Relaxed structures from a DFT study of La on Ce's site in CeO2 (Fm-3m)

They can include metastable forms and reference structures, such as a clean host or a free molecule. Learned potentials proposed many of the starting structures, and made any amorphous part.

A periodic cell (Ce19LaO40, charge +1), relaxed in r2SCAN with forces of up to 0.24 eV/Å left:
60
Lattice="-2.7188 5.4377 8.1565 8.1565 5.4377 2.7188 -8.1565 5.4377 -2.7188" pbc="T T T"
O -6.738 6.858 -1.305
Ce -2.913 2.513 0.003
Ce -5.424 5.41 -0.005
Ce -2.706 8.155 0.009
O -1.373 4.089 0.743
O 4.009 6.714 1.349
O -4.076 6.772 1.341
O -4.08 4.018 1.367
O 4.044 4.041 1.414
O 1.32 4.126 1.389
O -6.783 6.775 1.373
O -1.325 6.782 1.371
O 1.402 6.863 1.38
O -1.414 9.47 1.413
O 1.43 9.505 1.381
O -4.095 9.477 1.463
Ce 0.057 2.639 2.736
Ce -2.78 5.49 2.699
Ce 0.002 8.174 2.724
Ce 2.677 5.374 2.751
Ce -5.435 8.151 2.754
Ce -2.713 10.851 2.77
O -1.37 4.069 3.781
O -9.474 9.519 3.91
O -4.051 6.805 4.031
O 1.346 4.03 4.101
O 3.99 6.706 4.098
O -1.389 6.787 4.078
O 1.319 6.779 4.087
O -1.341 9.495 4.094
O 1.366 9.511 4.093
O -6.77 9.566 4.066
O -1.342 12.211 4.114
O -4.083 12.259 4.061
O 6.694 6.848 4.167
O -4.057 9.531 4.337
Ce 0.004 5.449 5.403
Ce -2.647 8.109 5.438
Ce 2.696 8.159 5.448
Ce 0.022 10.877 5.439
Ce -5.483 10.955 5.434
Ce -2.727 13.618 5.381
O -4.169 6.861 6.711
O 1.37 6.815 6.811
O -1.301 6.883 6.752
O -6.752 9.48 6.764
O 1.353 9.523 6.819
O 4.073 9.548 6.777
O -1.365 9.592 6.789
O -6.769 12.22 6.793
O -4.016 12.221 6.758
O -1.284 12.319 6.788
O 1.398 12.261 6.802
O -4.083 9.522 7.399
La -2.733 5.446 8.142
Ce 2.715 10.86 8.149
Ce 0.039 13.656 8.128
Ce -0.006 8.185 8.171
Ce -2.53 11.082 8.151
O 4.014 9.456 9.457

A periodic cell (Ce19LaO40, charge +3), relaxed in HSE06 with forces of up to 0.12 eV/Å left:
60
Lattice="-2.7188 5.4377 8.1565 8.1565 5.4377 2.7188 -8.1565 5.4377 -2.7188" pbc="T T T"
La -8.103 5.446 -2.673
O -4.073 4.14 -1.358
O -4.086 6.816 -1.326
O -6.758 6.982 -1.265
Ce -2.771 2.905 -0.053
Ce -2.75 8.124 -0.017
Ce -5.483 5.499 0.063
O -1.311 4.029 1.336
O -4.097 4.102 1.349
O -1.401 6.749 1.306
O 1.314 6.879 1.255
O 4.098 4.132 1.392
O 1.433 4.251 1.395
O -4.142 6.775 1.432
O -4.153 9.435 1.353
O -1.446 9.429 1.425
O -6.908 6.88 1.472
O 4.033 6.879 1.488
O 1.418 9.527 1.494
Ce 0.238 3.04 2.742
Ce -2.721 5.465 2.741
Ce 2.752 5.53 2.72
Ce 0.008 8.158 2.723
Ce -2.898 10.482 2.742
Ce -5.516 8.083 2.799
O -1.346 12.226 3.372
O 1.41 6.888 4.036
O -3.965 12.222 3.962
O -1.332 4.086 4.11
O 1.405 4.214 4.126
O -1.341 6.814 4.053
O -4.172 9.425 4.127
O -9.503 9.516 4.093
O -6.841 9.531 4.108
O -4.066 6.768 4.18
O -1.412 9.549 4.171
O 1.339 9.575 4.168
O 4.189 6.788 4.283
O 6.849 6.752 4.788
Ce 2.688 8.24 5.444
Ce 0.008 5.505 5.469
Ce -2.71 8.14 5.522
Ce -5.519 10.879 5.457
Ce -2.765 13.774 5.511
Ce 0.048 10.807 5.563
O -1.378 12.255 6.551
O -4.105 12.297 6.692
O 1.419 6.828 6.81
O -1.284 6.87 6.759
O 1.356 9.538 6.844
O 4.07 9.533 6.801
O -4.104 9.613 6.793
O -1.364 9.539 6.88
O 1.352 12.225 6.916
O -4.144 6.932 6.96
Ce -2.744 10.942 8.1
Ce 0.026 8.193 8.197
Ce 2.724 10.916 8.239
Ce -0.03 13.639 8.174
O 4.048 9.527 9.486

A periodic cell (Ce19LaO40, charge +3), relaxed in DD-RSH-CAM with forces of up to 0.13 eV/Å left:
60
Lattice="-2.7188 5.4377 8.1565 8.1565 5.4377 2.7188 -8.1565 5.4377 -2.7188" pbc="T T T"
La -8.094 5.46 -2.671
O -4.081 4.117 -1.35
O -4.092 6.795 -1.325
O -6.747 6.991 -1.266
Ce -2.792 2.881 -0.053
Ce -2.754 8.116 -0.023
Ce -5.494 5.5 0.07
O -1.312 4.022 1.337
O -1.412 6.746 1.297
O 1.301 6.881 1.265
O -4.15 9.433 1.339
O -4.101 4.106 1.351
O 4.107 4.118 1.38
O 1.439 4.256 1.399
O -4.146 6.781 1.432
O -1.456 9.428 1.429
O -6.91 6.863 1.464
O 4.028 6.867 1.453
O 1.413 9.528 1.498
Ce 0.247 3.051 2.74
Ce -2.727 5.467 2.744
Ce 2.771 5.542 2.732
Ce 0.001 8.153 2.717
Ce -2.904 10.492 2.713
Ce -5.517 8.081 2.8
O -1.36 12.241 3.341
O -1.347 6.822 4.049
O 1.402 6.881 4.042
O -1.326 4.096 4.12
O 1.407 4.202 4.135
O -4.17 9.447 4.103
O -9.493 9.534 4.101
O -6.842 9.527 4.118
O -3.92 12.222 4.102
O -4.063 6.778 4.171
O -1.415 9.567 4.171
O 1.346 9.555 4.166
O 4.17 6.782 4.255
O 6.851 6.759 4.769
Ce 2.693 8.24 5.42
Ce 0.02 5.518 5.468
Ce -2.709 8.15 5.514
Ce -5.545 10.847 5.482
Ce -2.75 13.812 5.548
Ce 0.048 10.798 5.571
O -1.37 12.268 6.576
O -4.102 12.284 6.679
O 1.444 6.829 6.808
O -1.275 6.887 6.751
O 1.353 9.546 6.829
O 4.071 9.529 6.8
O -4.116 9.594 6.794
O -4.151 6.922 6.945
O -1.365 9.545 6.883
O 1.357 12.225 6.902
Ce -2.752 10.933 8.103
Ce 0.033 8.199 8.195
Ce 2.726 10.92 8.232
Ce -0.042 13.622 8.172
O 4.056 9.525 9.495
